Within HSE06, CaCo2O6 (P-31m) (under uniaxial strain of +2.25% in the [11-20] direction, other dimensions fixed) is found to have a magnetization M of 0.44 μ_B/atom.
Within r²SCAN+D3(BJ)+SOC, 2H-VTe2 (P63/mmc) is found to have a magnetization M of 0.34 μ_B/atom.
Hf2TiAu9 (P-3m1) was studied in optB88-vdW, where its magnetization M equals 0.16 μ_B/atom.
CoFeSb (P4/nmm) was studied in LDA, where its magnetization M equals 1.19 μ_B/atom.
KErPo2 (P63/mmc) was studied in HSE06, where its magnetization M equals 0.75 μ_B/atom.
Within PBEsol, Mn2C (I4/mcm) (lattice fixed to that of Mn2B) is found to have a magnetization M of 0.35 μ_B/atom.
MoWO4 (P4/mmm) was studied in HISS, where its magnetization M equals 0.67 μ_B/atom.
VIr (Pm-3m) was studied in HSE06, where its magnetization M equals 0.98 μ_B/atom.
Within r2SCAN, NaLiScMnSe4 (P2/m) is found to have a magnetization M of 0.50 μ_B/atom.
RuCuBi2O6 (R3) (at 4 GPa) was studied in r2SCAN (remark: not the ground state), where its magnetization M equals 0.30 μ_B/atom.
Within LDA, Mn2As (P4/nmm) (under uniaxial strain of +3% in the [100] direction) is found to have a magnetization M of 1.80 μ_B/atom.
Fe2Al3 (P-3m1) (lattice fixed to that of Fe2Ga3) was studied in r2SCAN, where its magnetization M equals 0.85 μ_B/atom.
GdCo2Si2 (I4/mmm) was studied in PBEsol+U, where its magnetization M equals 0.00 μ_B/atom.
Within LDA, TiCo4Ag3 (I4/mmm) is found to have a magnetization M of 0.56 μ_B/atom.
Within r2SCAN, VTaO4 (I41md) is found to have a magnetization M of 0.33 μ_B/atom.
NiAgCu3 (R3m) was studied in LDA, where its magnetization M equals 0.02 μ_B/atom.
Within PBEsol, Mg3Mn2HgS6 (P3m1) (remark: not the ground state) is found to have a magnetization M of 0.83 μ_B/atom.
Within r²SCAN+rVV10, BaNi2Ge2O7 (I4/mmm) (remark: not the ground state) is found to have a magnetization M of 0.33 μ_B/atom.
Within HSE03, FeCo2Ga (Fm-3m) (+0.8% biaxial strain in the (001) plane) is found to have a magnetization M of 1.53 μ_B/atom. As measured, unstrained FeCo2Ga (Fm-3m) has a saturation moment per atom of 1.292 μB.
fct CoPt (under uniaxial strain of +2.4% in the [110] direction, other dimensions fixed) was studied in HSE06, where its magnetization M equals 1.28 μ_B/atom. Experiment gives unstrained CoPt (P4/mmm) a net moment of 1.2 μB/atom.
Within PBEsol, Ag2TiInO4 (C2/m) (lattice fixed to that of Ag2CrInO4) is found to have a magnetization M of 0.00 μ_B/atom.
Within r2SCAN, CoPtF6 (R-3) (+0.8% biaxial strain in the (10-10) plane) is found to have a magnetization M of 0.38 μ_B/atom.
Within vdW-DF, MnFeZn4 (P4/mmm) is found to have a magnetization M of 0.89 μ_B/atom.
DyRh2PtB (P4/mmm) was studied in PBEsol, where its magnetization M equals 0.99 μ_B/atom.